Simulation summary

crystal & symmetry & expt. & method & volume [A^3/atom] \\
\hline
cubic perovskite caesium lead fluoride & - & volume 21.77 Å³/atom (diffraction) & PBEsol & 22.2 \\
antiperovskite Sr3SnO & #221 & - & PBEsol & 26.4 \\